{"formula": "YNi2Ge2", "sg": "I4/mmm, no. 139", "xc": "r²SCAN", "theoretical density [g/cm3]": 7.34, "formation energy ΔEcp relative to the most competing phases [meV/atom]": -46, "cohesive energy (E_coh) [eV atom⁻¹]": 4.95, "density of states at the Fermi level [per eV per atom]": 0.61}
{"formula": "Tc5ZnGa3Si6", "sg": "P1, no. 1", "case": "gap: G0W0, wavelength: 589, thickness: 500", "xc": "r²SCAN with independent particles and G0W0's gap, at long wavelengths", "n(0) (IPA)": 4.87, "IPA birefringence Δn(0) in the static limit": 0.568}
{"formula": "Sr3MgGe2O8", "sg": "C2/c, no. 15", "xc": "r²SCAN", "mh* along the heaviest direction [m₀]": 15.86, "separation ΔE between the top valence band and the next lower band at the hole band edge [eV]": 0.03, "smallest splitting between the lowest and next conduction bands near the conduction band minimum [eV]": 0.83, "closest approach in energy of the top valence band to the next lower band around the VBM [eV]": 0.00, "energy separation between the CBM and the opposite-spin conduction band edge [eV]": 0.00, "energy separation between the VBM and the opposite-spin valence band edge [eV]": 0.00}
{"formula": "CuAlSi2As4", "sg": "Pc", "xc": "r²SCAN, averaged at 300 K", "average hole effective mass [m₀]": 0.27}
{"formula": "Cr2S2IBr", "sg": "Pmm2, no. 25", "xc": "r²SCAN+rVV10", "formation energy [eV atom⁻¹]": -0.96}
{"formula": "Ca4GeS5", "sg": "Imm2, no. 44", "xc": "HSE", "magnetization M [μB per atom]": 0.00}
{"formula": "KCa3N", "sg": "P6_3/mmc, no. 194", "xc": "r²SCAN+rVV10", "magnetization M [μB per atom]": 0.00}
{"formula": "copper zinc silicon selenide (Cu2ZnSiSe4)", "sg": "I-42m, no. 121", "experiment": "Cu2ZnSiSe4 (orthorhombic wurtz-stannite, Pmn21): density = 5.25 g/cm³ (calculated from X-ray cell)", "xc": "r²SCAN", "theoretical density [g/cm3]": 5.27, "cohesive energy (E_coh) [eV atom⁻¹]": 3.49}
{"formula": "Li3LaO3", "sg": "P63/mmc", "xc": "HSE", "average volume per atom [A^3/atom]": 13.5}
{"formula": "SrIrN", "sg": "P42/mmc", "xc": "r²SCAN", "average volume per atom [A^3/atom]": 18.6}
{"formula": "ZrTiTe2", "sg": "P-6m2", "xc": "r²SCAN+rVV10", "formation energy [eV atom⁻¹]": -0.90}
{"formula": "K2LiBAs2", "sg": "Cccm, no. 66", "xc": "r²SCAN+rVV10", "formation energy [eV atom⁻¹]": -0.44}
{"formula": "Zr2CuSi4", "sg": "Cmcm", "xc": "r²SCAN", "√⟨v_F²⟩ [10⁵ m/s]": 5.17}
{"formula": "Li2NiOsH6", "sg": "Fm-3m, no. 225", "xc": "r²SCAN", "magnetization M [μB per atom]": 0.00}
{"formula": "Al2SnSb2", "sg": "Pnma, no. 62", "xc": "HSE06+D3", "average volume per atom [A^3/atom]": 29.3}
{"formula": "HgV2O6", "sg": "C2/m", "xc": "r²SCAN+D4", "theoretical density [g/cm3]": 6.03, "formation energy ΔEcp relative to the most competing phases [meV/atom]": -15}
{"formula": "SrZn2N2", "sg": "P-3m1, no. 164", "xc": "r²SCAN", "average electron effective mass [m₀]": 0.14}
{"formula": "Li6MgTiN4", "sg": "I-4, no. 82", "xc": "r²SCAN", "magnetization M [μB per atom]": 0.00}
{"formula": "KNaTe", "sg": "Pnma", "xc": "Pollmann-Büttner model on r²SCAN+rVV10, with the ions' screening", "direct excitonic binding energy corrected for screening by lattice polarization [eV]": 0.0877, "phonon-screened direct exciton radius [Å]": 12.7}
{"formula": "Hf2NbHS6", "sg": "P6_3/mmc, no. 194", "xc": "r²SCAN+D4", "formation energy [eV atom⁻¹]": -1.44}
{"formula": "Lu3In3SiF22", "sg": "Fm-3m", "xc": "r²SCAN", "calculated band gap [eV]": 5.80}
{"formula": "HfAuSn", "sg": "P6_3mc, no. 186", "xc": "r²SCAN", "minimum directional plasma frequency [eV]": 2.13, "largest plasma energy ħω_p along any direction [eV]": 4.78, "√⟨v_F²⟩ [10⁵ m/s]": 5.45, "resistivity × mean free path (ρλ) [10⁻¹⁶ Ω m²]": 26.8, "product of bulk resistivity and mean free path along the most favourable axis [10⁻¹⁶ Ω m²]": 13.3, "(ρλ)_max (worst axis) [10⁻¹⁶ Ω m²]": 54.5}
{"formula": "phenacite-type germanium(IV) nitride", "xc": "r²SCAN", "mh* along the heaviest direction [m₀]": 8.36, "separation ΔE between the top valence band and the next lower band at the hole band edge [eV]": 0.22, "smallest splitting between the lowest and next conduction bands near the conduction band minimum [eV]": 1.30, "closest approach in energy of the top valence band to the next lower band around the VBM [eV]": 0.00}
{"formula": "Ir4ZnB3", "sg": "Pmmm", "xc": "r²SCAN", "√⟨v_F²⟩ [10⁵ m/s]": 6.78}
{"formula": "Mg2P2Se6", "sg": "R-3, no. 148", "xc": "HSE", "calculated smallest valence-to-conduction band separation at the same k-point [eV]": 3.03}
{"formula": "Li2ZnGa", "sg": "F-43m, no. 216", "xc": "r²SCAN+rVV10", "theoretical density [g/cm3]": 4.40, "formation energy ΔEcp relative to the most competing phases [meV/atom]": -7, "cohesive energy (E_coh) [eV atom⁻¹]": 2.31, "density of states at the Fermi level [per eV per atom]": 0.22}
{"formula": "Sr2GeS4", "sg": "P2_1, no. 4", "xc": "HSE", "calculated band gap [eV]": 3.60}
{"formula": "Ga2S3", "sg": "Cmc21", "experiment": "Ga2S3 (Cc): highest zone-centre phonon = 407 cm⁻¹ (powder, Raman scattering)", "xc": "r²SCAN+rVV10", "remark": "without LO-TO splitting", "ω_max(Γ) [cm^-1]": 419}
{"formula": "ZrNI", "sg": "R-3m", "case": "temperature: 300", "xc": "r²SCAN+rVV10", "r2SCAN BTE 4ph share of heat-carrying phonon scattering at T = 300 K [%]": 5, "Λ at κ_cum/κL = 0.5 (r2SCAN phonon BTE, 300 K) [nm]": 72.1}
{"formula": "KLiHgS2", "sg": "I-4m2, no. 119", "xc": "r²SCAN+rVV10", "theoretical density [g/cm3]": 4.54, "formation energy ΔEcp relative to the most competing phases [meV/atom]": 19, "cohesive energy (E_coh) [eV atom⁻¹]": 2.89}
{"formula": "TiNbS4", "sg": "Pmma, no. 51", "xc": "r²SCAN", "remark": "only rough, in a semimetal", "intermediate-to-maximum principal plasma frequency ratio": 0.80}
{"formula": "Li2BeSi", "sg": "R-3m, no. 166", "case": "pair: Be Si", "xc": "a learned potential, in random cells that it relaxed and DFT didn't", "ordering energy E_ord calculated with an ML potential [meV/atom]": 126}